Computed values

crystal, space group, system, theory, volume [Å³/atom], experiment
GaSb, Immm, -, PET-OMat-S (machine-learned potential), 24, -
intermetallic FeGa₃, P4₂/mnm, "biaxial ε∥ = +2%, (001) plane", r²SCAN, 16, unstrained FeGa3 (P42/mnm): volume = 16.12 Å³/atom (diffraction)